Calculated properties

When trirutile MgBi2O6 (uniaxial [001] strain of +1%) is calculated with optB88-vdW, the mean atomic volume is 13.5 Å³ per atom.

When wurtzite GaP [P63mc] (at 0.5 GPa) is calculated with PBEsol+D4, the mean atomic volume is 19.6 Å³ per atom. In the lab, GaP (F-43m) at ambient pressure shows a volume of 20.24 Å³/atom (diffraction).

When Sr2LuPO6 [Fm-3m, no. 225] (initial structure: R-3) is calculated with PET-OMat-S+D3(BJ) (machine-learned potential), the mean atomic volume is 11.7 Å³ per atom.

We ran LDA on ScAl2BN4 [Pm] and found that its mean atomic volume is 9.9 Å³ per atom.

When ZnLaLuSiO6 [R3] is calculated with BEEF-vdW, the mean atomic volume is 11.4 Å³ per atom.

We ran PBEsol on CaMg2Zn3 [P4/mmm, no. 123] and found that its mean atomic volume is 19.2 Å³ per atom.

We ran r2SCAN on Mg2CdTe3 [Cmc2_1, no. 36] and found that its mean atomic volume is 34.3 Å³ per atom.

When ordered CaGa0.5Al0.5 [Cmcm, no. 63] is calculated with LDA, the mean atomic volume is 23.0 Å³ per atom.

When ThOHI [R-3m, no. 166] is calculated with HSE06+D3(BJ), the mean atomic volume is 18.8 Å³ per atom.

When Zr2N2Te [P63/mmc] (at 10 GPa) is calculated with revTPSS, the mean atomic volume is 15.6 Å³ per atom.

We ran PET-MAD-S 1.6 (machine-learned potential) on In4Al4SbAs7 [R3m, no. 160] and found that its mean atomic volume is 26.3 Å³ per atom.

We ran vdW-DF3-opt1 on CsTaOI3Br [P1] and found that its mean atomic volume is 32.2 Å³ per atom.

When MgHgF4 [P4/mmm] is calculated with r2SCAN, the mean atomic volume is 12.1 Å³ per atom.

When CuAgGa2Br8 [C2] (at 3 GPa) is calculated with LDA, the mean atomic volume is 24.8 Å³ per atom.

When In3GaTeS3 [Pm, no. 6] is calculated with LDA (remark: doubtful: it relaxed to a cell whose proportions differ from the given one's by over 8%), the mean atomic volume is 23.6 Å³ per atom.

We ran rVV10 on PbBrI [P2_1/m, no. 11] and found that its mean atomic volume is 39.9 Å³ per atom.

When V5Pd [Cmmm, no. 65] (uniaxial [001] strain of -0.75%) is calculated with PBEsol, the mean atomic volume is 13.1 Å³ per atom.

When FePtCoNi5 [P4/mmm, no. 123] is calculated with SevenNet-0 (machine-learned potential), the mean atomic volume is 11.6 Å³ per atom.

We ran HSE06 on A15 Nb3Au (biaxial ε_∥ = +0.5%, (110) plane) and found that its mean atomic volume is 17.7 Å³ per atom. In experiments on unstrained Nb3Au (Pm-3n), the volume is 17.56 Å³/atom (diffraction).

When MgAg2SnSe4 [I-42m, no. 121] is calculated with HSE06, the mean atomic volume is 27.6 Å³ per atom.

We ran r2SCAN on NiPtAu8 [P4/m, no. 83] and found that its mean atomic volume is 16.6 Å³ per atom.

When TaVCrRu [P4mm] is calculated with PBEsol, the mean atomic volume is 13.7 Å³ per atom.

When K4AuBr2Cl [P2/m, no. 10] is calculated with PET-OMAD-S (machine-learned potential), the mean atomic volume is 34.4 Å³ per atom.

When SnO2 (tin dioxide) [I4/m, no. 87] is calculated with HSE06, the mean atomic volume is 15.0 Å³ per atom. Measurements on SnO2 (P42/mnm) find a volume of 11.91 Å³/atom (diffraction).

When Ti2TaIr [P4_2/mmc, no. 131] is calculated with PET-MAD-S 1.6 (machine-learned potential), the mean atomic volume is 16.2 Å³ per atom.

When In4N3P [P3m1, no. 156] is calculated with PBEsol, the mean atomic volume is 17.6 Å³ per atom.

When Rh2PtCuAl4 [R-3m, no. 166] is calculated with r2SCAN, the mean atomic volume is 13.4 Å³ per atom.

We ran HSE03 on Al3BN2As2 [Cm] and found that its mean atomic volume is 13.9 Å³ per atom.

We ran r2SCAN on Sc2AlGaN4 [C2/m, no. 12] (biaxial ε_∥ = +2.4%, (001) plane) and found that its mean atomic volume is 10.4 Å³ per atom.

When RhNi2Zn3 [P4/mmm, no. 123] is calculated with r2SCAN, the mean atomic volume is 12.2 Å³ per atom.

When HfZr4TiN6 [P4mm, no. 99] is calculated with r2SCAN, the mean atomic volume is 11.6 Å³ per atom.

We ran r²SCAN+D3(BJ)-ATM on Ba2CdTeO6 [R-3, no. 148] and found that its mean atomic volume is 14.6 Å³ per atom.